At the DFT-r2SCAN level, CuF₆TcTl (P312, no. 149) shows a volume of 17.7 Å³/atom. At the DFT-r2SCAN level, F₈In₃Pa (Pm-3m, no. 221) shows a volume of 18.8 Å³/atom. At the DFT-r2SCAN level, Hf2TiRh (P4/mmm) shows a volume of 18.3 Å³/atom. According to DFT-r2SCAN, BaH₆Si (R-3m, no. 166) has a volume of 11.2 Å³/atom. According to r²SCAN+rVV10, AsBi₂SbSc₄ (P2/m, no. 10) has a volume of 24.7 Å³/atom. According to DFT-r2SCAN, Fr₅IrO₆ (C2/m, no. 12) has a volume of 23.5 Å³/atom. According to DFT-r2SCAN, IrRu₅Zr₆ (Immm, no. 71) has a volume of 17.4 Å³/atom. At the DFT-r2SCAN level, GeSi₇Ti₄ (I2₁2₁2₁, no. 24) shows a volume of 14.2 Å³/atom. At the DFT-r2SCAN level, IrPd₅ (P-6m2, no. 187) shows a volume of 14.9 Å³/atom. At the DFT-r2SCAN level, NbPd2Al3 (P4/mmm) shows a volume of 15.0 Å³/atom. According to DFT-r2SCAN, Yb₂(C₂O₄)(HPO₃)₂·4H₂O (P-1, no. 2) has a volume of 10.1 Å³/atom. In the lab, it shows a volume of 10.27 Å³/atom (293 K, diffraction). According to DFT-r2SCAN, Sr2ZnGe (P21/m) has a volume of 29.8 Å³/atom. At the r²SCAN+rVV10 level, BrCl₃H₂U₂ (P3m1, no. 156) shows a volume of 22.0 Å³/atom. At the DFT-r2SCAN level, Rb2LiNp3O12 (R-3m) shows a volume of 17.1 Å³/atom. According to DFT-r2SCAN, Al₂NiZr₂ (C2/c, no. 15) has a volume of 17.5 Å³/atom. According to DFT-r2SCAN, SrLaAuIn (F-43m) has a volume of 29.6 Å³/atom.